Computed values

With SevenNet-l3i5 (machine-learned potential), we obtain for CaIrO3-type gallia a V/N of 9.7 Å³ per atom. When Ga2O3 (C2/m) is measured, the volume is 10.44 Å³/atom (273 K, diffraction).
With DFT (PBE), we obtain for Al2AsSb in R3m a ΘD (elastic) of 322.8 K and a hole effective mass (harmonic mean over directions) of 0.177 m0.
With MACE-MPA-0 (machine-learned potential), we obtain for high-temperature tetragonal lanthanum copper oxide a V/N of 14.7 Å³ per atom. When La2CuO4 (Cmce) is measured, the volume is 13.63 Å³/atom (diffraction).
Calculations on ordered Mg0.4Zn0.6S0.2Te0.8 in No. 8 with PET-MAD-S 1.6 (machine-learned potential) (remark: without LO-TO splitting) yield a highest optical phonon frequency at Γ of 307 cm^-1.
With HSE06 hybrid DFT, we obtain for LiCuFBr in P3m1 a computed energy band gap of 2.24 eV.
Calculations on HfSiC2 in No. 186 (under biaxial strain of +1.6% in the (0001) plane, other dimensions fixed) with DFT (PBE) yield a computed energy band gap of 1.12 eV.
With r2SCAN meta-GGA, we obtain for TiPbO2S in No. 123 (remark: without LO-TO splitting) a highest optical phonon frequency at Γ of 393 cm^-1.
Calculations on cesium hexaiodostannate(IV) double perovskite ((001) biaxial strain, ε = -1.5%) with DFT (PBEsol) yield a strain energy Es of 0.754 meV/atom and an average in-plane stress (tensile positive) of -0.238 GPa.